DFT results

PET-MAD-S 1.6 (machine-learned potential) predicts that Ti5Zn in #187 has an atomic volume of 17 Å3/atom.
DFT (r2SCAN) gives CSi2Sn in #42 ((001) biaxial strain, ε = +3.6%) an atomic volume of 20 Å3/atom.
MACE-MPA-0 (machine-learned potential) predicts that Ba2CaO6Ta in #12 has an atomic volume of 16 Å3/atom.
DFT-PBEsol predicts that scheelite-type lead(II) molybdate (under 6 GPa) has an atomic volume of 14 Å3/atom. In experiments on PbMoO4 (I41/a) at ambient pressure, the volume is 14.90 Å³/atom (diffraction).
DFT-PBEsol predicts that IrRu in #12 has an atomic volume of 14 Å3/atom.
r2SCAN+D3(BJ) predicts that MgO6SeSn in #149 has an atomic volume of 11 Å3/atom.
BEEF-vdW predicts that diantimony tetroxide in #12 has an atomic volume of 16 Å3/atom. As measured, SbO2 (Pna21) has a volume of 12.81 Å³/atom (diffraction).
DFT-PBEsol predicts that Sc3GaN4 in Pmmm has an atomic volume of 11 Å3/atom.
hybrid DFT (HSE06) predicts that Ba5N2S2 in #12 has an atomic volume of 30 Å3/atom.
DFT (r2SCAN) predicts that Li3Lu2Pt3ScSn3 in #44 has an atomic volume of 18 Å3/atom.
DFT (LDA) predicts that Cu3F2Se in #71 has an atomic volume of 13 Å3/atom.
LAK gives niobium subcarbide in #164 ((10-10) biaxial strain, ε = +0.8%) an atomic volume of 15 Å3/atom.